formula, symmetry, case, functional, remark, result, expt.
orthorhombic Pd2GeSi, "Pmn2_1, orthorhombic", -, MACE-MPA-0 (machine-learned potential), -, shear modulus (Hill average) 48.91 GPa; Young's modulus (Hill average) 129.7 GPa, -
tetragonal Be3ZnO4, "I-42m, tetragonal", +0.5% biaxial strain in the (001) plane, DFT-r2SCAN, -, calculated widest gap near the Fermi level 5.133 eV; calculated gap between filled and empty levels 5.133 eV, -
rhombohedral SnBiSbTe4, "R3m, rhombohedral", "nanosheet, N = 2 layers", DFT (LDA), doubtful, electron affinity 4.00 eV, -
cubic Y3BiSe4, "Pm-3m, cubic", -, DFT-PBEsol, -, formation energy -1.36 eV per atom, -
GaAlN2, R-3m, "(11-20) surface, 8.9 Å film", HSE06@PBE, -, ionization potential 5.58 eV, -
monoclinic In4GaAlAsP5, "Cm, monoclinic", -, PET-OMAD-S (machine-learned potential), -, bulk modulus 68 GPa, -
Te, C2, -, PBE+D3(BJ), -, calculated band gap 0.00 eV, Te (trigonal): band gap 0.32 eV (low (cryogenic) temperature)
orthorhombic InAl4P3As2, "Imm2, orthorhombic", -, DFT-PBEsol, doubtful, mean electron effective mass 0.36 electron masses, -
alpha-lanthanum carbide, -, -, DFT (LDA), -, formation energy -0.04 eV per atom, formation enthalpy -17 kcal/mol (298 K)
monoclinic yttrium trichloride, "C2/m, monoclinic", "nanosheet, N = 2 layers", r2SCAN+D3(BJ), doubtful, mean electron effective mass 1.41 electron masses, -
TiZrNTe2, -, "Sb substituting for Zr in a sheet, 1 in 7", DFT-PBEsol, -, lattice constant a 3.357 Å; height between the outermost atoms 6.625 Å; mean distance from the doped site to its 3 nearest neighbours 2.751 Å; change in area per atom -0.288 %, -
GeSb2Se2Te2, -, "substitutional P impurity at the Te site (site 1 of 2) in a sheet, sublattice concentration 1/8", DFT (LDA), doubtful: it includes the strain energy of another functional's geometry, substitution energy 0.71 eV, -
monoclinic In2GaAl2As5, "Cm, monoclinic", -, HSE06@PBE, -, calculated smallest direct gap 1.295 eV, -
orthorhombic GaAl4As5(010) surface, "Imm2, orthorhombic", t_film = 10.1 Å, DFT-PBE, -, ionization potential 5.20 eV, -
bcc elemental chromium(111) surface, -, t_film = 8.9 Å, PET-MAD-S 1.6 (machine-learned potential), -, surface energy 3.86 J/m², Cr (Im-3m): mean surface energy 2.3 J/m² (solid at melting point)
trigonal Mg2SSe(11-20) surface, "P3m1, trigonal", t_film = 10.3 Å, DFT-PBE, -, ionization potential 6.22 eV, -
rhombohedral InGaAl3As5, "R3m, rhombohedral", "substitutional Zn impurity at the In site, sublattice concentration 1/4", DFT-PBE, "doubtful: the moment doesn't fit the electron count, so bands are partly filled on this k-mesh", net spin moment of the cell 0.555 μB; largest spin moment on one atom 0.053 μB, -
rhombohedral nickelous oxide, "R-3m, rhombohedral", "substitutional Cu impurity at the Ni site, sublattice concentration 1/14", PBE0, doubtful, calculated widest gap near the Fermi level 3.088 eV; calculated gap between filled and empty levels 3.088 eV, "undoped NiO (R-3m): band gap 4.0 eV (powder, O K-edge x-ray emission and absorption)"
triclinic Ta3NbO10, "P1, triclinic", -, DFT-PBEsol, doubtful, mean electron effective mass 3.06 electron masses, -
ScInO3, R3c, "(11-20) surface, 10.8 Å film", DFT-PBE, doubtful: it includes the strain energy of another functional's geometry, surface energy 1.25 J/m², -
CrTaTe4, Pmn21, "sheet, 1 layer", r2SCAN+rVV10, -, net magnetic moment 0.49 μB per atom, -
Co2Ag2SiGe3, Pm, -, PET-OMat-S (machine-learned potential), doubtful: the cell and its end members may not have kept one structure, energy of mixing from CoAgSi2 and CoAgGe2 in the Pmc21 structure -6.906 meV/atom, -
MnAl6, Cmcm, "Ti substituting for Mn, 1 in 4", MACE-MPA-0 (machine-learned potential), -, substitution energy 0.91 eV, -
monoclinic Sc3In2N5, "C2/m, monoclinic", "substitutional Zn impurity at the In site, sublattice concentration 1/6", PET-OMat-S (machine-learned potential), -, substitution energy 0.49 eV, -